Simulation summary

Formula	Space group	System	lab value	Method	Remark	Result
ordered Zn₀.₅Cd₀.₅Te	P-4m2	-	-	GGA-PBEsol	-	lowest q = 0 optical phonon frequency ν_opt (minus sign if imaginary) 44.55 cm^-1
MoRuTi₂	P4/mmm	-	-	PET-MAD-S 1.6 (machine-learned potential)	-	c44 51.50 GPa; Poisson's ratio (Hill) 0.326; polycrystalline P-wave velocity 5.652 km/s; polycrystalline transverse sound velocity 2.875 km/s; Debye temperature ΘD from the average sound velocity 387.1 K
rock-salt lithium iodide	-	-	-	GGA-PBEsol	doubtful	CBM effective mass 0.57 mₑ
wurtzite carborundum	-	-2.25% biaxial strain in the (10-10) plane	unstrained SiC (P63mc): volume = 10.34 Å³/atom (diffraction)	GGA-PBE	-	volume 10 A^3/atom
zinc-blende ZnS	F-43m	-3% uniaxial strain along [001]	unstrained ZnS (zincblende, F-43m): electron mass = 0.34 m_e (average mass at zone centre)	LDA	-	CBM effective mass 0.17 mₑ
diamond-cubic germanium	Fd-3m	-	density = 5.35 g/cm³ (diamond cubic, given as specific gravity), a = 5.657 Å (fcc lattice)	GGA-PBEsol	-	density ρ 5.281 g/cm3; average nearest-neighbor distance 2.457 Å; cell length a 5.674 Å; mean distance between the germanium site and the 4 closest atoms 2.457 Å
B2 PdCu	Pm-3m	-2.4% biaxial strain in the (001) plane	-	SevenNet-0 (machine-learned potential)	-	strain energy Es -1.257 meV per atom; mean in-plane stress (negative in compression) 0.603 GPa
CsAu (caesium auride)	Pm-3m	+1.2% biaxial strain in the (110) plane	-	RPBE+D3	-	calculated minimum direct energy gap 2.116 eV
GeNiTi half-Heusler	-	-	-	PET-OMat-S (machine-learned potential)	-	lowest q = 0 optical phonon frequency ν_opt (minus sign if imaginary) 235.1 cm^-1; lattice thermal conductivity at room temperature, averaged over x, y and z 19.43 W/m·K; mean phonon thermal conductivity κph at room temperature, excluding phonon-isotope scattering 21.46 W/m·K
N₃Ta₂V	P-62m	-	-	MACE-MPA-0 (machine-learned potential)	-	lowest q = 0 optical phonon frequency ν_opt (minus sign if imaginary) 69.78 cm^-1
KS₂Y	R-3m	-	-	GGA-PBE	-	enthalpy of formation -2.0 eV atom⁻¹
AlAs₂B	R3m	-0.75% biaxial strain in the (0001) plane	-	GGA-PBEsol	-	volume 18 A^3/atom